Calculated properties

formula & symmetry & system & method & mean atomic volume [Å^3/atom] & expt. \\
\hline
cubic BiIn$_{7}$ & Fm$\bar{3}$m, no. 225 & - & DFT-r2SCAN & 27.4 & - \\
double perovskite Ba$_{2}$InO$_{6}$Ta & - & - & r²SCAN+rVV10 & 14.2 & - \\
Co4InAs3 & P-6m2 & - & r²SCAN+rVV10 & 14.3 & - \\
monoclinic OSc$_{2}$Se$_{2}$ & P2$_{1}$/c, no. 14 & - & DFT-r2SCAN & 19.1 & - \\
orthorhombic Sc$_{7}$Si$_{2}$Te$_{2}$ & Imm2, no. 44 & - & r²SCAN+rVV10 & 22.0 & - \\
MnIr2 & Immm & - & DFT-r2SCAN & 13.8 & - \\
tetragonal CN$_{2}$Zn & P4$_{2}$/mmc, no. 131 & - & DFT-HSE06 & 19.6 & CN2Zn (I-42d): volume 13.16 Å³/atom (293 K, diffraction) \\
GaPSe$_2$S$_2$ & P2$_1$/c, #14 & - & DFT-r2SCAN & 26.5 & - \\
monoclinic Cu$_{4}$Sr$_{3}$Zn$_{4}$ & C2/m, no. 12 & spin polarization neglected & DFT-r2SCAN & 21.1 & - \\
orthorhombic SbSe$_{4}$Y$_{5}$ & Immm, no. 71 & - & r²SCAN+rVV10 & 24.8 & - \\
CsCu3S3 & Cmcm & - & DFT-r2SCAN & 23.1 & - \\
orthorhombic In$_{5}$P$_{3}$Te$_{3}$ & Pmm2, no. 25 & - & DFT-r2SCAN & 30.4 & - \\
orthorhombic Ag$_{2}$Cl$_{2}$I & Immm, no. 71 & - & HSE06+D3 & 25.3 & - \\
triclinic CaCu$_{2}$O$_{8}$V$_{2}$ & P$\bar{1}$, no. 2 & - & r²SCAN+U & 12.9 & - \\
CoMnTe & F-43m & - & DFT-r2SCAN & 16.6 & - \\
Cd2InBi5 & Cm & - & r²SCAN+rVV10 & 29.6 & - \\
orthorhombic CoFeO$_{5}$P & Pnma, no. 62 & - & r²SCAN+U & 11.0 & volume 10.90 Å³/atom (diffraction) \\
cubic NZn$_{2}$Zr$_{4}$ & Fd$\bar{3}$m, no. 227 & - & DFT-r2SCAN & 17.2 & - \\
tetragonal Nb$_{2}$Te & P4/nmm, no. 129 & - & vdW-DF3-opt2 & 21.4 & - \\
Ag2HgSiO4 & Fmm2 & - & r²SCAN+rVV10 & 14.1 & - \\
triclinic BaCo$_{4}$O$_{7}$Tm & P1, no. 1 & - & r²SCAN+U+rVV10 & 13.3 & - \\
Sn2Te3 & R-3m & - & DFT-r2SCAN & 32.8 & - \\
hexagonal Ba$_{3}$C$_{3}$CoN$_{3}$ & P6$_{3}$/m, no. 176 & - & DFT-r2SCAN & 20.6 & - \\
monoclinic AlNaO$_{8}$Ti$_{3}$ & Cm, no. 8 & - & DFT-HSE06 & 10.7 & - \\
geikielite (MgO$_{3}$Ti) & - & - & optB86b-vdW & 10.3 & volume 10.25 Å³/atom (diffraction) \\
KAg$_3$Zn$_2$ & P6/mmm, #191 & - & DFT-r2SCAN & 20.6 & - \\
orthorhombic Ca$_{5}$N$_{5}$Nb & Pbcm, no. 57 & - & DFT-r2SCAN & 16.2 & - \\
Sc2BiSe & I41/amd & - & DFT-r2SCAN & 23.9 & - \\
orthorhombic Cu$_{2}$MgO$_{3}$ & Cmmm, no. 65 & - & r²SCAN+U & 10.4 & Cu2MgO3 (Pmmn): volume 9.94 Å³/atom (diffraction) \\
monoclinic MnS$_{7}$Y$_{4}$ & Cm, no. 8 & - & DFT-r2SCAN & 22.0 & - \\
orthorhombic CoO$_{4}$S & Cmcm, no. 63 & - & DFT-r2SCAN & 11.1 & CoO4S (Pnma): volume 11.45 Å³/atom (diffraction) \\
orthorhombic F$_{4}$Se & P2$_{1}$2$_{1}$2$_{1}$, no. 19 & - & r²SCAN+D4 & 15.1 & - \\